Computed values

Compound & Symmetry & Case & Theory & Theoretical electronic band gap [eV] & observed \\
\hline
NaSrP & P-62m, #189 & (10-10) slab, 6.7 Å thick film & DFT (PBE) & 0.36 & - \\
wurtzite BeSe & P63mc & (11-20) surface, 3.7 Å film & DFT-LDA & 3.64 & bulk BeSe (F-43m): band gap 4.0 eV \\
ilmenite-type magnesium metagermanate & - & (0001) slab, 9.3 Å thick film & HSE06@PBE & 5.34 & bulk MgGeO3 (Pbca): optical gap 5.68 eV (polycrystal, 295 K, diffuse reflectance) \\
MgCdCl2Br2 & Cm & sheet, 1 layer & HSE06 hybrid DFT & 4.92 & - \\
CsRbSnCl6 & F-43m, #216 & - & HSE06@PBE & 3.88 & - \\
γ-InSe & R3m & sheet, 1 layer & HSE06@PBE & 2.32 & InSe (layered, R3m): band gap 1.25 eV (few layers, 300 K, photocurrent spectroscopy) \\
SbAsP2 & P1 & - & r²SCAN+D3(BJ) & 0.00 & - \\
ordered Sn0.5Si0.5C & Imm2, #44 & - & r2SCAN meta-GGA & 0.00 & - \\